DFT results

monoclinic Ag₂Nb₇O₁₉ in C2 was studied in r2SCAN meta-GGA, where its volume per atom equals 12.2 A^3/atom. stannite Cu₂HgSiTe₄ was studied in r2SCAN meta-GGA, where its volume per atom equals 28.0 A^3/atom. Within r2SCAN meta-GGA, tetragonal Mg₆Zn₅Ga₂Sb₂O₁₈F₂ in I4̄ is found to have a volume per atom of 10.9 A^3/atom. Within r2SCAN+rVV10, trigonal LiHg₃₃Ga₃Se₃₆ in P31m is found to have a volume per atom of 28.6 A^3/atom. FeCo2Ni2Zn in P4/mmm was studied in r2SCAN meta-GGA, where its volume per atom equals 11.3 A^3/atom. Within r2SCAN+U, triclinic MnFeVSb₂(PO₄)₆ in P1 is found to have a volume per atom of 12.7 A^3/atom. W4(N2)(N3Br)(N3)22 in P1 was studied in HSE06+D3, where its volume per atom equals 16.0 A^3/atom. orthorhombic W₃MoAl₈ in C222 was studied in r2SCAN meta-GGA, where its volume per atom equals 15.2 A^3/atom. Within r2SCAN meta-GGA, Li2PtAl2 in P-3m1 is found to have a volume per atom of 18.1 A^3/atom. tetragonal Li₄Sn in I4/m was studied in DFT-LDA, where its volume per atom equals 16.8 A^3/atom. cubic CsCo₄As₁₂ in Im3̄ was studied in r2SCAN meta-GGA, where its volume per atom equals 17.3 A^3/atom. orthorhombic Sr₃Ti₄O₁₁ in Cmmm was studied in r2SCAN meta-GGA, where its volume per atom equals 11.7 A^3/atom. Within r2SCAN+rVV10, monoclinic TaNi₂Te₃ in P2₁/m is found to have a volume per atom of 22.8 A^3/atom. In the lab, MnTe (Fm-3m) shows a volume of 26.73 Å³/atom (diffraction). Within r2SCAN+rVV10, rock salt manganese telluride is found to have a volume per atom of 24.4 A^3/atom. orthorhombic B₄As₃P in Pmc2₁ was studied in r2SCAN meta-GGA, where its volume per atom equals 13.1 A^3/atom. Al8SbP7 in P3m1 was studied in HSE06 hybrid DFT, where its volume per atom equals 21.5 A^3/atom. orthorhombic Na₅Au₃Hf₄O₁₂ in Cmcm was studied in r2SCAN meta-GGA, where its volume per atom equals 13.5 A^3/atom. trigonal NdHfSbO₆ in P312 was studied in HSE06 hybrid DFT, where its volume per atom equals 14.0 A^3/atom. Experimentally, Fe2O3 (R-3c) has a volume of 10.06 Å³/atom (diffraction). orthorhombic iron(III) oxide in Imm2 was studied in HSE06 hybrid DFT, where its volume per atom equals 16.1 A^3/atom. In experiments on Ga2S3 (Cc), the volume is 21.34 Å³/atom (294 K, diffraction). Within r2SCAN meta-GGA, orthorhombic gallium(III) sulfide in Imm2 is found to have a volume per atom of 21.9 A^3/atom. Within r2SCAN+U+rVV10, rhombohedral manganese(II) hexafluoroarsenate in R3̄ is found to have a volume per atom of 12.3 A^3/atom. In the lab, CaMn7O12 (R-3) shows a volume of 10.01 Å³/atom (293 K, diffraction). cubic CaMn₇O₁₂ was studied in r2SCAN meta-GGA, where its volume per atom equals 10.0 A^3/atom. orthorhombic ScFeB₂ in Pnma was studied in r2SCAN meta-GGA, where its volume per atom equals 10.2 A^3/atom. In the lab, BiVO4 (Pbcn) shows a volume of 13.51 Å³/atom (diffraction). tetragonal scheelite BVO in I4₁/a was studied in r2SCAN meta-GGA, where its volume per atom equals 12.7 A^3/atom. Within r2SCAN meta-GGA, monoclinic LiCa₇Mg₁₆F₄₈ in C2 is found to have a volume per atom of 12.9 A^3/atom. Ta4W2AuTe in Cmcm was studied in r2SCAN meta-GGA, where its volume per atom equals 19.0 A^3/atom. triclinic K₂SeS₄ in P1̄ was studied in HSE06+D3, where its volume per atom equals 27.0 A^3/atom. Within r2SCAN+rVV10, orthorhombic CsLi₂TlTiO₄ in Ima2 is found to have a volume per atom of 15.6 A^3/atom. Zr15Ni16Sn14Sb2 in Fmm2 was studied in r2SCAN meta-GGA, where its volume per atom equals 19.4 A^3/atom. cubic Hf₆Pd₁₆Al₇ in Fm3̄m was studied in r2SCAN meta-GGA, where its volume per atom equals 15.9 A^3/atom. rhombohedral Sc₄TaC₄Br in R3̄m was studied in r2SCAN meta-GGA, where its volume per atom equals 13.9 A^3/atom. KIrO2 in P63/mmc was studied in r2SCAN meta-GGA, where its volume per atom equals 12.9 A^3/atom.